Task: estimate the r2SCAN result for BaSc2HfO6 (P4/mmm) (on the lattice of BaAl2HfO6).
Answer: mean nearest-neighbour distance 2.003 Å and mean Sc-site bond distance (CN = 6) 1.891 Å

When C10H7F2N3O (P-1) at ambient pressure is measured, the volume is 10.66 Å³/atom (294 K, diffraction).
Task: estimate the HSE06+D3 result for C10H7F2N3O (P-1) (at 2 GPa).
Answer: V/N 9 Å³ per atom

Task: estimate the MACE-MPA-0 (machine-learned potential) result for Zr12Cu3Ni (I4/mmm).
Answer: GH 35.35 GPa, aggregate Young's modulus Y (VRH) 95.07 GPa, elastic tensor component C11 154.5 GPa, elastic tensor component C12 59.66 GPa, elastic tensor component C13 89.38 GPa and elastic tensor component C33 134.0 GPa

Task: estimate the r2SCAN result for Ta4MoIr3 (I4/mmm).
Answer: mass per unit volume 17.81 g cm⁻³, mean nearest-neighbour distance 2.715 Å, lattice parameter a 4.655 Å, lattice constant c 12.02 Å and mean Ta-site bond distance (CN = 8) 2.771 Å